Calculated properties

## Gd11CuSiS15 (P1)
r2SCAN results
remark: the magnetic order is undecided
maximum atomic magnetic moment μ_max: 7.00 μB
saturation magnetisation μ_0M_s: 0.14 T
ferromagnetic stabilization energy relative to the lowest competing magnetic order: -4 meV per magnetic atom

## SrCr(BO3)2 (P-1)
r2SCAN+U results
remark: the magnetic order is undecided
maximum atomic magnetic moment μ_max: 1.75 μB
saturation magnetisation μ_0M_s: 0.21 T
ferromagnetic stabilization energy relative to the lowest competing magnetic order: 0.0 meV per magnetic atom

## RbGdTe2 (R-3m)
PBE results
maximum atomic magnetic moment μ_max: 6.92 μB
saturation magnetisation μ_0M_s: 0.00 T
ferromagnetic stabilization energy relative to the lowest competing magnetic order: -5 meV per magnetic atom

## La2Ni7 (R-3m)
r2SCAN results
remark: the magnetic order is undecided
maximum atomic magnetic moment μ_max: 0.46 μB
saturation magnetisation μ_0M_s: 0.12 T
spin polarization ratio at the Fermi energy (absolute value): 42 %
ferromagnetic stabilization energy relative to the lowest competing magnetic order: 1 meV per magnetic atom
measured: La2Ni7 (P63/mmc): saturation moment per atom = 0.08556 μB (in a saturating field, 4.2 K, magnetisation extrapolated from high field); La2Ni7 (hexagonal Ce2Ni7 type, P63/mmc): ordered moment = 0.12 μB (single crystal, for Ni, magnetization)

## UHf2ZrN4 (R-3m)
r2SCAN results
remark: the magnetic order is undecided
maximum atomic magnetic moment μ_max: 1.60 μB
saturation magnetisation μ_0M_s: 0.24 T
spin polarization ratio at the Fermi energy (absolute value): 18 %
ferromagnetic stabilization energy relative to the lowest competing magnetic order: 0.0 meV per magnetic atom

## CaYMnGe2 (Cmcm)
r2SCAN results
maximum atomic magnetic moment μ_max: 3.85 μB
saturation magnetisation μ_0M_s: 0.00 T
spin polarization ratio at the Fermi energy (absolute value): 0.0 %
ferromagnetic stabilization energy relative to the lowest competing magnetic order: -337.9 meV per magnetic atom

## MnV2N3 (P-62m)
r2SCAN results
maximum atomic magnetic moment μ_max: 2.53 μB
saturation magnetisation μ_0M_s: 0.43 T
spin polarization ratio at the Fermi energy (absolute value): 53 %
ferromagnetic stabilization energy relative to the lowest competing magnetic order: 62 meV per magnetic atom

## Mg2AlCr3O8 (R-3m)
HSE06 results
maximum atomic magnetic moment μ_max: 2.45 μB
saturation magnetisation μ_0M_s: 0.00 T
ferromagnetic stabilization energy relative to the lowest competing magnetic order: -24 meV per magnetic atom